Within DD-RSH-CAM with spin-orbit coupling, YIn7N8 [P3m1, trigonal] is found to have a calculated electronic band gap of 1.18 eV.
Within an optimally tuned hybrid with spin-orbit coupling, YScH2O2 [P-4m2] is found to have a calculated electronic band gap of 5.12 eV.
Ba2La2MgTi3O12 [R-3m, rhombohedral] was studied in r2SCAN, where its calculated electronic band gap equals 2.85 eV.
Within DD-RSH-CAM, NdLuSc2O6 [Ibca] (remark: 4f levels left out) is found to have a calculated electronic band gap of 6.49 eV.
Within r2SCAN, Bi2Si2O7 [P-1] is found to have a calculated electronic band gap of 3.58 eV.
Within r2SCAN+U, Ni2Pd3O8 [R-3m, rhombohedral] is found to have a calculated electronic band gap of 1.94 eV.
Within r2SCAN, LiAl2NbN4 [P21, monoclinic] is found to have a calculated electronic band gap of 2.53 eV.
Within r2SCAN, Cs5Co9CuAs10 [I-4, tetragonal] is found to have a calculated electronic band gap of 0.00 eV.
Within HSE06, Bi3SbS6 [R-3m] is found to have a calculated electronic band gap of 0.98 eV.
Sr3NiO4 [I4/mmm, tetragonal] (start: r²SCAN) was studied in GW (G0W0@r2SCAN), where its calculated electronic band gap equals 3.48 eV.
KB3Se5 [P21212, orthorhombic] was studied in DD-r2SCANH with spin-orbit coupling, where its calculated electronic band gap equals 3.76 eV.
CaV2O6 [C2/m, monoclinic] was studied in DD-r2SCANH, where its calculated electronic band gap equals 5.70 eV.
Within HSE06, chalcopyrite AgAlSe2 is found to have a calculated electronic band gap of 2.34 eV. In experiments on it, the band gap is 2.55 eV.
Within HSE06, KGeH3 [Pnma, orthorhombic] is found to have a calculated electronic band gap of 3.74 eV.
LiPd2Te [Fm-3m, cubic] was studied in r2SCAN, where its calculated electronic band gap equals 0.00 eV.
GaSCl [Pbca, orthorhombic] was studied in HSE06, where its calculated electronic band gap equals 4.66 eV.
Nd2PdPtO5 [P42/m] was studied in r2SCAN (remark: 4f levels left out), where its calculated electronic band gap equals 1.47 eV.
Within r2SCAN, ordered IrSb2.5As0.5 [C2/m, monoclinic] is found to have a calculated electronic band gap of 0.00 eV.
LiCaBr3Cl2 [Ima2] was studied in HSEsol, where its calculated electronic band gap equals 2.77 eV.
Within HSE06, BaLaY3Si3O13 [P-3, trigonal] is found to have a calculated electronic band gap of 6.09 eV.
SbAsTe3 [C2/m, monoclinic] was studied in HSE06, where its calculated electronic band gap equals 0.49 eV.
Within HSE06, AuSi2P3 [Cc, monoclinic] is found to have a calculated electronic band gap of 0.67 eV.
Within r2SCAN+rVV10, MgTe9 [C2, monoclinic] is found to have a calculated electronic band gap of 0.82 eV.
RuGa2Al [P42/mnm, tetragonal] was studied in HSE06, where its calculated electronic band gap equals 0.55 eV.